Simulation summary

When In2O3 (indium oxide) (space group P6_3/mmc) is calculated with hybrid DFT (HSE06) (remark: without LO-TO splitting), the top optical phonon is 619 cm-1. In the lab, In2O3 (Ia-3) shows a highest zone-centre phonon of 636 cm⁻¹ (at 10 K, by Raman spectroscopy, on a single crystal).
We ran MACE-MPA-0+D3(BJ) (machine-learned potential) on Ca2AsPS6 (space group R3) ((0001) biaxial strain, ε = +0.5%) and found that its energy relative to the unstrained cell is 0.291 meV/atom and its mean in-plane stress, positive in tension is 0.402 GPa.
When Ga2AsN (space group Pmc2_1) is calculated with PET-OMat-S (machine-learned potential), the volume is 17.0 Å³/atom.
We ran mBEEF on Zr4BN3 (space group Pm-3m) and found that its volume is 12.5 Å³/atom.